Simulation summary

When intermetallic MnAu<sub>2</sub> (I4/mmm, tetragonal) is calculated with RPA@PBEsol (remark: doubtful: it includes the strain energy of another functional's geometry), the formation energy is -0.3 eV/atom.
When Cd1 Ga2 Se2 Te2 (C2, monoclinic) is calculated with DFT-HSE06 (remark: without LO-TO splitting), the highest zone-center phonon is 240 cm-1.
We ran vdW-DF-cx on magnesium nitride (Mg<sub>3</sub>N<sub>2</sub>) (R-3c, rhombohedral) (at 8 gigapascals) and found that its calculated smallest direct gap is 1.632 eV. In experiments on Mg3N2 (Ia-3) at ambient pressure, the band gap is 2.8 eV.
When sodium strontium iodide (Na<sub>2</sub>SrI<sub>4</sub>) (C2/m, monoclinic) is calculated with DFT (LDA), the formation energy is -1.7 eV/atom.
We ran DFT-r2SCAN on intermetallic ScCdGa (P-6m2, hexagonal) and found that its density of states within about 0.2 eV of the Fermi level is 0.609 states/eV per atom, its mean Fermi velocity is 5.001 10⁵ m/s, its Drude plasma energy (mean over directions) is 4.786 eV, its Drude plasma energy (in the basal plane) is 4.537 eV, its Drude plasma energy (along c) is 5.247 eV and its resistivity times mean free path, ρλ (mean over directions) is 12.50 10⁻¹⁶ Ω m².
We ran HLE17 on Au3NbSeTe3 (R3m) and found that its electron effective mass is 1.26 m_e.
When intermetallic MnFe<sub>3</sub> (Pm-3m, cubic) is calculated with PET-OMat-S (machine-learned potential), the shear modulus (Hill average) is 68.84 GPa, the Young's modulus (Hill average) is 142.2 GPa, the elastic constant C11 is 82.50 GPa, the elastic constant C12 is 34.80 GPa, the elastic constant C44 is 135.0 GPa and the Poisson's ratio (Hill average) is 0.033.
We ran DFT-HSE06 on ruthenium gold fluoride (RuAuF<sub>6</sub>) (R-3, rhombohedral) (remark: not the ground state; without LO-TO splitting) and found that its highest zone-center phonon is 639 cm-1.
When yttrium cobalt germanide (YCo<sub>2</sub>Ge<sub>2</sub>) (I4/mmm, tetragonal) ((001) in-plane biaxial strain of +3%, no out-of-plane cell relaxation) is calculated with DFT-r2SCAN, the lowest optical phonon at the zone centre (negative if imaginary) is 125.2 cm⁻¹.
We ran r2SCAN+rVV10 on anti-NiAs-type NbN ([0001] axis strained uniaxially by -0.8%) and found that its density of states within about 0.2 eV of the Fermi level is 0.183 states/eV per atom, its mean Fermi velocity is 4.701 10⁵ m/s, its energy relative to the unstrained cell is 1.419 meV/atom and its uniaxial stress, positive in tension is -4.958 GPa.
We ran DFT-PBEsol on MgSnP2O8 (C2/m) and found that its static dielectric constant is 9.
When intermetallic Ti<sub>5</sub>Nb<sub>3</sub> (P4/mmm, tetragonal) is calculated with DFT-r2SCAN, the density is 6.176 g/cm³, the mean distance to the nearest neighbour is 2.819 Å, the lattice constant a is 3.441 Å, the lattice constant c is 11.77 Å and the mean distance from the Ti site to its 8 nearest neighbours is 2.852 Å.